| Crystal | Space group | System | Method | Remark | Result | observed |
|---|---|---|---|---|---|---|
| ordered Ta0.125Nb0.875 | I4/mmm | neutral niobium-on-tantalum antisite, 32-atom cell, Ta-rich | r2SCAN+SOC | doubtful: it includes the strain energy of another functional's geometry | ΔEf 0.00 eV | - |
| ZrSn2TeSSe4 | Cm | - | r2SCAN+D3(BJ) | - | DOS within ~0.4 eV of EF 0.155 states/eV per atom; mixing energy relative to ZrSn2S2Se4 and ZrSn2Te2Se4 in the Cm structure 16.82 meV atom⁻¹ | - |
| MgLu2TiO6 | P2_1/c | bismuth atom occupying a titanium lattice site, 1 in 4 | r²SCAN | - | total magnetic moment per cell 1 μB; maximum spin magnetic moment on a single atom 0.173 μB | - |
| Rb6HgS4 | P63mc | P substituting for S (8-fold site), 1 in 16 | DFT-LDA | - | total magnetic moment per cell 1 μB; maximum spin magnetic moment on a single atom 0.735 μB | - |
| Pd6CuGa5 | P2/m | (001) surface plane, 12.3 Å film | r²SCAN | - | DOS within ~0.2 eV of EF 0.406 states/eV per atom | - |
| ordered AlP0.5Sb0.5 | Fdd2 | - | r²SCAN | - | hole conductivity effective mass (directional harmonic mean) 0.334 m₀ | - |
| Mg2Y | I41/amd | Lu substituting for Y, 1 in 8 | HSE | - | DOS within ~0.4 eV of EF 0.692 states/eV per atom | - |
| La6CoSn2 | P-62m | - | HSE | doubtful: it includes the strain energy of another functional's geometry | formation energy -0.39 eV/atom | - |
| ordered PbS0.5Te0.5 | P-1 | neutral tellurium-on-lead antisite (next to 2 S and 4 Te), 32-atom cell | r²SCAN | - | mean radial displacement of the defect's first coordination shell (positive outward) 0.041 Å; maximum host-atom displacement 0.576 Å | - |
| kesterite-type Cu2ZnSnS4 | - | tellurium atom occupying a zinc lattice site, 1 in 4 | r²SCAN | - | substitutional energy 3.87 eV | - |
| Hf4GeC2S | P-6m2 | neutral missing hafnium atom (site 2 of 2), 32-atom cell | r²SCAN | - | mean radial displacement of the defect's first coordination shell (positive outward) 0.114 Å; maximum host-atom displacement 0.142 Å | - |
| SrMn2SiGe | Cmcm | - | r²SCAN | - | calculated energy gap 0.00 eV | - |
| CoAg3Ti2Al2 | C222 | - | PBEsol+DMFT | - | calculated energy gap 0.00 eV | - |
| GaAl5 | P-3m1 | (10-10) surface plane, 9.9 Å film | GGA-PBEsol | - | surface energy σ 1.03 J/m2 | - |
| Au3Ag7 | C2/m | - | EAM (force field) | - | lowest zone-centre optic mode frequency (negative when imaginary) 51.06 cm^-1 | - |
| CrAs2 | Cmc21 | (010) surface, 22.7 Å film | MS-B86bl | doubtful: it includes the strain energy of another functional's geometry | surface energy σ 0.91 J/m2 | - |
| MoSi2-type Au2Al | I4/mmm | Mg substituting for Al, 1 in 9 | MACE-MPA-0 (machine-learned potential) | - | substitutional energy -0.57 eV | - |
| Co2AuS4 | I4_1/amd | - | PBEsol+DMFT | - | largest paramagnetic-state d-shell local moment at long times 0.051 μB; maximum equal-time d-shell moment 1.306 μB | - |
| TiMo5N6 | I4/mmm | - | GGA-PBEsol | - | formation energy -0.59 eV/atom | - |
| ZrCd | P4/nmm | (101) surface, 8.7 Å film | r²SCAN | - | DOS within ~0.2 eV of EF 0.942 states/eV per atom | - |
| ZnCrAlS4 | Imma | gallium atom occupying an aluminum lattice site, 1 in 4 | DFT-LDA | - | total magnetic moment per cell 12 μB; maximum spin magnetic moment on a single atom 2.813 μB | - |
| La2Ni2GeAs | Amm2 | - | vdW-DF | - | DOS within ~0.4 eV of EF 0.723 states/eV per atom | - |
| CdP2 | Pna2_1 | tellurium atom occupying a phosphorus lattice site (site 2 of 2), 1 in 16 | HSE | - | calculated widest gap in the density of states around EF 1.301 eV; calculated energy of the lowest unoccupied state relative to the highest occupied state 0.000 eV | undoped CdP2 (P43212): band gap 2.02 eV (single crystal, 293 K) |
| Ba4Cu2Au | C2/m | - | r²SCAN | - | density 5.316 g/cm^3; mean nearest-neighbor separation 2.953 Å; a-axis lattice constant 15.39 Å; unit cell dimension b 4.967 Å; lattice constant c 8.233 Å; conventional unit cell angle β 119.9 ° | - |